Crystal; Space group; System; expt.; Theory; Remark; Result
Sn2S3Se; Cm; -; -; HSE06@PBE; -; "theoretical width of the largest electronic gap close to EF 1.796 eV; theoretical gap between the highest occupied and lowest unoccupied levels 1.796 eV"
h-BN-type magnesium oxide; -; -; MgO (phase not stated): band gap 7.8 eV (bulk value, approximate); HSE06; -; "theoretical width of the largest electronic gap close to EF 4.869 eV; theoretical gap between the highest occupied and lowest unoccupied levels 4.869 eV"
tetragonal zirconia; -; -; band gap 5.8 eV (tetragonal); B3LYP; -; "theoretical width of the largest electronic gap close to EF 6.023 eV; theoretical gap between the highest occupied and lowest unoccupied levels 6.023 eV"
ordered GaTe₀.₅Se₀.₅; -; neutral Se_{Ga} (next to 1 Ga and 3 Se) in a sheet, 36-atom supercell; -; LDA; -; "theoretical width of the largest electronic gap close to EF 0.856 eV; theoretical gap between the highest occupied and lowest unoccupied levels 0.000 eV"
kyanite (Al₂O₅Si); P1̄; neutral V_{O} (site 5 of 10), 32-atom supercell; undoped Al2O5Si (kyanite, P-1): band gap 9.4 eV (300 K, normal-incidence specular reflectance); HSE06@PBE; -; "theoretical width of the largest electronic gap close to EF 4.535 eV; theoretical gap between the highest occupied and lowest unoccupied levels 4.535 eV"
rhombohedral ordered Sn₁.₅Ge₁.₅N₄; R3̄m; -; -; PBEsol; -; "theoretical width of the largest electronic gap close to EF 0.498 eV; theoretical gap between the highest occupied and lowest unoccupied levels 0.498 eV"
trigonal selenium; P3₁21; neutral Oᵢ, 27-atom supercell; undoped Se (P3121): band gap 1.8 eV (298 K); HSE06@PBE; -; "theoretical width of the largest electronic gap close to EF 0.823 eV; theoretical gap between the highest occupied and lowest unoccupied levels 0.823 eV"
diamond cubic silicon; Fd3̄m; -; band gap 1.12 eV (diamond cubic, 300 K, absorptance spectroscopy with Tauc analysis); PBEsol0; -; "theoretical width of the largest electronic gap close to EF 1.955 eV; theoretical gap between the highest occupied and lowest unoccupied levels 1.955 eV"
orthorhombic bismuth selenide; Pnma; Cr_{Bi} (site 1 of 2), x_Cr = 12.5%; undoped Bi2Se3 (tetradymite type, R-3m): band gap 0.28 eV; r2SCAN0; -; "theoretical width of the largest electronic gap close to EF 1.986 eV; theoretical gap between the highest occupied and lowest unoccupied levels 1.986 eV; total spin moment ms of the cell 3 μB; maximum spin magnetic moment on a single atom 3.426 μB"
2H-CuGaO2; P63/mmc; -; CuGaO2 (Pna21): optical gap 1.47 eV (at an unstated temperature, by diffuse reflectance, on a powder); PBE0; -; "theoretical width of the largest electronic gap close to EF 3.081 eV; theoretical gap between the highest occupied and lowest unoccupied levels 3.081 eV"
trigonal Cd₂MgTe₃; P3m1; -; -; HSE06; -; "theoretical width of the largest electronic gap close to EF 1.778 eV; theoretical gap between the highest occupied and lowest unoccupied levels 1.778 eV"
PtSe2; -; neutral Se vacancy in a sheet, 36-atom cell; -; GFN1-xTB (tight binding); -; "theoretical width of the largest electronic gap close to EF 0.669 eV; theoretical gap between the highest occupied and lowest unoccupied levels 0.669 eV"
trigonal BGaN₂; P3m1; -; -; PBEsol; -; "theoretical width of the largest electronic gap close to EF 3.319 eV; theoretical gap between the highest occupied and lowest unoccupied levels 3.319 eV"
trigonal SeTe₂Zn₃; P3m1; -; -; LDA; -; "theoretical width of the largest electronic gap close to EF 0.666 eV; theoretical gap between the highest occupied and lowest unoccupied levels 0.666 eV"
cubic Br₂Hg₃Te₂; I2₁3; Bi_{Te}, 1 out of 8; undoped Br2Hg3Te2 (I213): band gap 2.5 eV; PBEsol; doubtful; theoretical width of the largest electronic gap close to EF 0.869 eV
Sr2H3I; P-3m1; neutral Cu interstitial, 24-atom cell; -; PBE; doubtful: the moment doesn't fit the electron count, so bands are partly filled on this k-mesh; "theoretical width of the largest electronic gap close to EF 1.867 eV; theoretical gap between the highest occupied and lowest unoccupied levels 0.000 eV"
MgGeTi2O6; R3; neutral Ge vacancy, 40-atom cell; -; HSE06; -; "theoretical width of the largest electronic gap close to EF 2.229 eV; theoretical gap between the highest occupied and lowest unoccupied levels 2.229 eV"
monoclinic ordered Mg₀.₄Hg₀.₂Zn₀.₄Te; Cm; neutral V_{Te} (site 4 of 5), 30-atom supercell; -; PBE; -; "theoretical width of the largest electronic gap close to EF 0.818 eV; theoretical gap between the highest occupied and lowest unoccupied levels 0.818 eV"
orthorhombic Al₃AsNP; Imm2; neutral V_{N}, 30-atom supercell; -; r2SCAN; -; "theoretical width of the largest electronic gap close to EF 0.303 eV; theoretical gap between the highest occupied and lowest unoccupied levels 0.303 eV"
tetragonal Pb₃S₄Sn; P4/mmm; I_{S} (next to 6 Pb), x_I = 25%; -; SCAN; -; "theoretical width of the largest electronic gap close to EF 0.478 eV; theoretical gap between the highest occupied and lowest unoccupied levels 0.000 eV"
GaAl2N3; Cm; -; GaAl2N3 (alloy, P63mc): band gap 4.87 eV (film, optical transmittance and reflectance); HSE06; -; "theoretical width of the largest electronic gap close to EF 4.477 eV; theoretical gap between the highest occupied and lowest unoccupied levels 4.477 eV"
Hf2ZrTiO8; I-4; neutral Hf vacancy (4-fold site), 24-atom cell; -; PBE; doubtful; theoretical width of the largest electronic gap close to EF 2.933 eV
t-hafnium oxide; -; -; HfO2 (phase not stated): band gap 6.0 eV; HSE06@PBE; -; "theoretical width of the largest electronic gap close to EF 6.478 eV; theoretical gap between the highest occupied and lowest unoccupied levels 6.478 eV"
AlBN2; P-4m2; Pb substituting for Al, 1 in 8; -; HSE06@PBE; -; "theoretical width of the largest electronic gap close to EF 2.581 eV; theoretical gap between the highest occupied and lowest unoccupied levels 1.069 eV; total spin moment ms of the cell 0.995 μB; maximum spin magnetic moment on a single atom 0.125 μB"